MS1 gives AgSnBi2Te4 (#10) (2 GPa) (remark: doubtful) a density of states within about 0.2 eV of the Fermi energy of 0.549 states/eV per atom. HSE06 hybrid DFT predicts that CuAlF6 (#147) (remark: doubtful) has a largest local magnetic moment (spin contribution) of 1.234 Bohr magnetons. LAK gives GaBr2 (#12) (3 GPa) an effective mass of electrons of 0.37 mₑ. r2SCAN meta-GGA gives BaMgAg2P2O8 (#147) a cell volume per atom of 12.5 Å³/atom. GGA-PBEsol gives Cu2SrSnSe4 (I-42m) (at 6 GPa) a cell volume per atom of 21.4 Å³/atom. PET-MAD-S 1.6 (machine-learned potential) gives W4Mo3 (#139) a formation energy per atom of -0.01 eV per atom. HSE06+D3(BJ) gives C10H4F3NO2S (P21/c) (at 8 GPa) a lowest zone-center optical phonon frequency (negative if imaginary) of 32.28 cm-1. rVV10 predicts that MnNb2S4Se2 (#156) (spins antiparallel between neighbouring (0001) planes) has a cell volume per atom of 20.7 Å³/atom. HSE06 hybrid DFT predicts that HfAgSi2 (#129) has a formation energy per atom of -0.28 eV per atom. r2SCAN meta-GGA predicts that AuTaF6 (R-3) (remark: doubtful) has a harmonic mean of the directional hole effective masses of 2.859 mₑ. As measured, TaS2 (P63/mmc) has a formation enthalpy of -354 kJ/mol (powder, Kubaschewski's thermochemical tables). r²SCAN+D3(BJ) gives 2H-TaS2 (#194) a formation energy per atom of -1.26 eV per atom. HSE06+D3 predicts that AlSbSe (#11) (at the lattice parameters of AlBiSe) has a mean nearest-neighbour distance of 2.509 Å and a mean distance between the antimony site and the 3 closest atoms of 2.773 Å. Experiment gives C3S8 (P-1) at ambient pressure a volume of 20.98 Å³/atom (diffraction). HSE06+D3 gives C3S8 (#2) (1 GPa) a cell volume per atom of 20.2 Å³/atom. r2SCAN meta-GGA gives Na2PbZn2S4 (#12) an effective mass of electrons of 1.14 mₑ. HSE12s gives Si2CGe (#26) a density of states within about 0.2 eV of the Fermi energy of 0.028 states/eV per atom. r2SCAN meta-GGA gives V3FeAl2C2 (P3m1) (+2% biaxial strain in the (0001) plane) a density of states within about 0.2 eV of the Fermi energy of 0.441 states/eV per atom, a spin polarization near the Fermi level of -24.06 %, a largest local magnetic moment (spin contribution) of 2.010 Bohr magnetons, an E_strain of 9.288 meV atom⁻¹ and a mean in-plane stress σ_∥ (positive = tensile) of 6.338 GPa. SevenNet-l3i5 (machine-learned potential) gives Hf2OBr5 (#139) a cell volume per atom of 33.1 Å³/atom. revTPSS predicts that Hf2CN (#25) (remark: doubtful: it includes the strain energy of another functional's geometry) has a formation energy per atom of -1.56 eV per atom. Measurements on Po (Pm-3m) find a volume of 37.43 Å³/atom (283 K, diffraction). HSE06 hybrid DFT predicts that Po (#154) has a cell volume per atom of 38.2 Å³/atom. HSE06 hybrid DFT gives Ba2CoCuN (#123) a formation energy per atom of -0.09 eV per atom. WC gives SrMn3O4 (#65) a density of states within about 0.2 eV of the Fermi energy of 0.446 states/eV per atom, a spin polarization near the Fermi level of -48.76 % and a largest local magnetic moment (spin contribution) of 3.826 Bohr magnetons. SG4 gives Ta4NbGa3 (#139) a formation energy per atom of -0.18 eV per atom. r2SCAN meta-GGA gives Cd5ZnSe5Te (Pmm2) a formation energy per atom of -0.72 eV per atom. DFT-LDA gives AgAlSiTe4 (#82) (+1.6% [001] uniaxial strain) a calculated E_g^dir of 1.455 eV.